Benchmark for NdMn2Si2 (I4/mmm)

Net moment
- lab: 1.03 μB (saturation moment per atom, ThCr2Si2 type, powder, 4.2 K, at 20 kOe, Faraday method)
- calculated, PBEsol+U: 1.29 μB/atom
- calculated, DFT (PBEsol): 1.306 μB/atom
- calculated, r2SCAN meta-GGA: 1.481 μB/atom
- calculated, LAK: 1.52 μB/atom

Lattice constant a
- lab: 4.011 Å (diffraction)
- lab: 4.008 Å (X-ray diffraction)
- lab: 4.003 Å (diffraction)
- calculated, DFT (PBEsol): 3.873 Å

Volume
- lab: 16.99 Å³/atom (diffraction)
- lab: 17.17 Å³/atom (diffraction)
- calculated, MACE-MPA-0 (machine-learned potential): 16.77 Å³/atom
- calculated, PET-OMat-S (machine-learned potential): 16.46 Å³/atom
- calculated, DFT (PBEsol): 15.68 Å³/atom
- calculated, DFT (PBE): 16.53 Å³/atom
- calculated, r2SCAN meta-GGA: 17.78 Å³/atom

Lattice constant c
- lab: 10.542 Å (ThCr2Si2 type, powder, X-ray diffraction)
- calculated, DFT (PBEsol): 10.45 Å